Relaxed structures from a DFT study of diamond (Fd-3m) with As on 0.781% of the C sites (1.4×10²¹ cm⁻³); periodic array of neutral dopants, at the undoped r2SCAN lattice

They can include metastable forms, forms that only their symmetry keeps from distorting, and reference structures, such as a clean host or a free molecule. Many lattices were held, and may come from another functional.

A doped cell (1 As and 127 C atoms), relaxed in r2SCAN on the undoped crystal's lattice:
128
Lattice="0 7.1195 7.1195 7.1195 0 7.1195 7.1195 7.1195 0" pbc="T T T"
C 2.226 2.228 0.446
C 4.001 4.004 0.446
C 0.434 0.484 0.484
C 5.745 5.796 0.484
C 2.226 0.446 2.228
C 0.444 2.225 2.225
C 4.005 2.225 2.225
C 2.226 4.004 2.221
C 5.784 4.004 2.228
C 4.005 5.786 2.225
C 7.564 5.785 2.233
C 5.782 7.567 2.233
C 3.115 3.115 3.115
C 4.896 4.895 3.116
C 6.674 6.675 3.119
C 8.454 8.453 3.116
C 4.001 0.446 4.004
C 2.226 2.221 4.004
C 5.784 2.228 4.004
C 0.434 3.966 3.966
C 4.008 4.004 4.004
C 7.564 4.006 4.006
C 2.264 5.796 3.966
C 5.786 5.784 4.006
C 9.343 5.785 4.006
C 4.013 7.567 4.002
C 7.565 7.563 4.006
C 5.782 9.336 4.002
C 4.896 3.116 4.895
C 3.127 4.895 4.895
C 6.675 4.895 4.895
C 4.899 6.675 4.894
C 8.454 6.674 4.895
C 6.674 8.45 4.894
C 10.233 8.453 4.895
C 8.453 10.222 4.895
C 5.745 0.484 5.796
C 4.005 2.225 5.786
C 7.564 2.233 5.785
C 2.264 3.966 5.796
C 5.786 4.006 5.784
C 9.343 4.006 5.785
As 0.445 5.785 5.785
C 4.013 5.785 5.785
C 7.564 5.785 5.785
C 11.116 5.785 5.785
C 2.264 7.604 5.773
C 5.786 7.563 5.785
C 9.343 7.563 5.784
C 4.005 9.344 5.783
C 7.564 9.336 5.785
C 5.745 11.085 5.773
C 6.674 3.119 6.675
C 4.899 4.894 6.675
C 8.454 4.895 6.674
C 3.127 6.674 6.674
C 6.675 6.674 6.674
C 10.23 6.675 6.675
C 4.896 8.453 6.674
C 8.455 8.45 6.675
C 11.993 8.475 6.674
C 6.675 10.222 6.674
C 10.255 10.213 6.674
C 8.582 11.886 6.803
C 5.782 2.233 7.567
C 4.013 4.002 7.567
C 7.565 4.006 7.563
C 2.264 5.773 7.604
C 5.786 5.785 7.563
C 9.343 5.784 7.563
C 4.008 7.565 7.565
C 7.564 7.563 7.563
C 11.116 7.567 7.567
C 5.784 9.341 7.565
C 9.347 9.336 7.567
C 7.576 11.085 7.604
C 8.454 3.116 8.453
C 6.674 4.894 8.45
C 10.233 4.895 8.453
C 4.896 6.674 8.453
C 8.455 6.675 8.45
C 11.993 6.674 8.475
C 3.115 8.454 8.454
C 6.675 8.453 8.453
C 10.234 8.454 8.454
C 13.794 8.475 8.475
C 4.895 10.234 8.454
C 8.454 10.213 8.475
C 12.015 10.235 8.454
C 6.675 12.015 8.467
C 10.255 12.014 8.475
C 8.453 13.793 8.467
C 5.782 4.002 9.336
C 4.005 5.783 9.344
C 7.564 5.785 9.336
C 5.784 7.565 9.341
C 9.347 7.567 9.336
C 7.566 9.344 9.344
C 11.124 9.344 9.344
C 9.347 11.122 9.353
C 8.453 4.895 10.222
C 6.675 6.674 10.222
C 10.255 6.674 10.213
C 4.895 8.454 10.234
C 8.454 8.475 10.213
C 12.015 8.454 10.235
C 6.675 10.235 10.235
C 10.234 10.235 10.235
C 13.794 10.213 10.213
C 8.455 12.013 10.238
C 11.993 12.014 10.213
C 10.233 13.793 10.235
C 5.745 5.773 11.085
C 7.576 7.604 11.085
C 9.347 9.353 11.122
C 11.116 11.122 11.122
C 8.582 6.803 11.886
C 13.666 11.886 11.886
C 6.675 8.467 12.015
C 10.255 8.475 12.014
C 8.455 10.238 12.013
C 11.993 10.213 12.014
C 10.23 12.013 12.013
C 12.002 13.793 12.015
C 8.453 8.467 13.793
C 10.233 10.235 13.793
C 12.002 12.015 13.793
C 13.666 13.922 13.922
